Computed values

Crystal, Space group, Case, experiment, Functional, Remark, Result
selenium in Al34Ga14N48, -, -, -, HSE (32% exact exchange), -, formation energy relative to the unstrained binary compounds 9 meV per cation
MOF-74(Mg) with 1 out of 6 Mg atoms replaced by Cd and F on the aromatic rings, -, -, -, r²SCAN-D4, -, energy released on binding PH3 79.4 kJ mol⁻¹; energy released on binding CO2 54.6 kJ mol⁻¹; limiting pore aperture 10 Å
tetragonal Ru2 Si2 Sr1, I4/mmm, -, -, DFT-PBE, -, net magnetization 0.00 μB/atom
⅓ CF3 + ⅓ H + ⅓ N on diamond (111) at −2.5% strain, -, -, -, our DFT code (LDA), -, grafting energy 0.568 eV per site; depth of the valence band maximum below the vacuum level 5.88 eV; electron affinity 1.74 eV
Sc4O4SeS, P2/m, -, -, r²SCAN+rVV10, -, formation enthalpy -3.32 eV atom⁻¹
MgCu2-type BaPd2, -, -, -, r²SCAN+rVV10, -, formation enthalpy -0.66 eV atom⁻¹
hexagonal Pr5 Pt3, P6_3/mcm, -, -, DFT-r2SCAN, -, density 9.92 g/cm3; energy relative to the most stable decomposition products 36 meV atom⁻¹; total density of states (TDOS) at EF 0.80 per eV per atom
trigonal As3 Cs1 Zr2, P-3m1, -, -, DFT-r2SCAN, -, average volume per atom 26.1 Å³/atom
orthorhombic La1 Pt1, Cmcm, -, -, DFT-PBE, -, density 10.84 g/cm3; energy relative to the most stable decomposition products -91 meV atom⁻¹; E_coh 6.05 eV atom⁻¹; total density of states (TDOS) at EF 0.73 per eV per atom
orthorhombic Cu4 La3 Rh4, Immm, -, -, DFT-r2SCAN, -, density 8.79 g/cm3; E_coh 4.83 eV atom⁻¹; total density of states (TDOS) at EF 0.504 per eV per atom
K2SiAs2, Ibam, -, -, DFT-HSE06, -, calculated minimum direct energy gap 2.08 eV
GaP doped with beryllium to a concentration of 1×10¹⁵ cm⁻³ at a strain of +0.55%, -, -, -, VASP (PBEsol), the next with an even envelope, energy difference between the ground state and the next level 28.8 meV
"BAs grown in a hydrogen ambient (10^−1 bar, 700 °C, anion share 0) with Si at a doping level of 10^17.45 cm⁻³ and given a post-growth anneal at 600 °C", -, -, -, VASP (PBEsol with hybrid band edges), -, log₁₀ of the free-hole density nh in cm⁻³ 17.36; acceptor ionisation energy 0.0461 eV; log10(compensating charge concentration [cm^-3]) 12.78; supersaturation expressed as a chemical potential difference -0.327 eV
β-KSiH3, Pnma, -, -, DFT-r2SCAN, -, density 1.47 g/cm3; energy relative to the most stable decomposition products -68 meV atom⁻¹; E_coh 2.69 eV atom⁻¹
spinel Sn2GeN4, -, -, -, DFT-HSE06, -, calculated band-gap energy 2.02 eV
orthorhombic Bi2 Cs1 F7, Pmmn, -, -, DFT-r2SCAN, -, ion-clamped dielectric constant (r²SCAN) 2.68
tetragonal As6 Co4 Cs3 W2, I4/mmm, "(001) slab, alternate slab termination", -, DFT-r2SCAN, -, γ_surf 0.64 J/m²
NbC/AlN (12 ML)/GaN at a strain of −0.2% with In in channel plane 2, -, -, -, DFT-PBEsol, planes in order from the GaN, buckling height of the least buckled nitride plane 0.57 Å; depth of the two-dimensional electron gas 3.61 Å
RbIO3, R3m, -, -, DFT-r2SCAN, -, self-trapped hole (STH) binding energy 0.24 eV; energy of the self-trapped hole level above the valence band maximum 1.65 eV
monoclinic Cs1 P2 Pt2, C2/m, -, -, DFT-r2SCAN, -, formation enthalpy -0.66 eV atom⁻¹
RhPtSb, Pnma, -, -, DFT-PBEsol, -, density 13.84 g/cm3; total density of states (TDOS) at EF 0.30 per eV per atom
tetragonal Cu3 Dy1 O6 Sr2, P4/mmm, interstitial O, -, DFT-r2SCAN, 4f moments left out, E_bind (single O interstitial) 1.20 eV; volume change on inserting one O atom -0.5 Å^3; total magnetic moment of the cell with one extra O atom relative to the pristine cell 0.00 Bohr magnetons; abs(ΔV) for one added O atom 0.5 Å^3
tetragonal P2 Pd2 Rb1, I4/mmm, "(001) slab, alternate slab termination", -, DFT-r2SCAN, -, γ_surf 0.55 J/m²
half-Heusler HfPdSn, -, (111) slab, -, r²SCAN+rVV10, -, γ_surf 2.00 J/m²
monoclinic Ge1 S1, P2_1/c, (010) slab, "Ge1 S1 (Pnma): electron affinity = 4.11 eV (photoemission ionisation energy minus band gap); Ge1 S1 (orthorhombic (Ge1 S1-type, Pnma)): ionisation energy = 5.7 eV (photoemission)", band alignment in G0W0 (on r²SCAN's bands), -, E_vac − E_VBM at the G0W0 level 5.90 eV; depth of the G0W0 conduction band minimum below the vacuum level at the most stable surface 4.05 eV
hexagonal H2 Mo1, P6_3mc, -, -, r²SCAN+rVV10, -, calculated band-gap energy 0.00 eV
trigonal Ba1 Bi2 Mg2, P-3m1, -, -, DFT-HSE06, -, net magnetization 0.00 μB/atom
monoclinic Br6 K3 Rh1, P2_1/c, -, -, DFT-HSE06, -, calculated band-gap energy 3.14 eV
CsInMo2O8, P-3m1, -, -, DFT-r2SCAN, -, formation enthalpy -2.15 eV atom⁻¹
"Sn impurity in strained Si(001) under Br (ε = +4%, Δμ_Br = −0.29 eV)", -, -, -, DFT-r2SCAN, -, clearing chemical potential -1.12 eV; distance to the nearest phase transition 0.78 eV; segregation energy E_seg -0.156 eV
CsCl-type PtAl, -, -, "PtAl (P213): formation enthalpy = -47.95 kcal/mol, or -1.04 eV/atom (298 K)", DFT-PBE, -, formation enthalpy -0.92 eV atom⁻¹
hexagonal Ba1 Si2, P6/mmm, "(0001) slab, alternate slab termination", -, DFT-PBE, -, WF 2.14 eV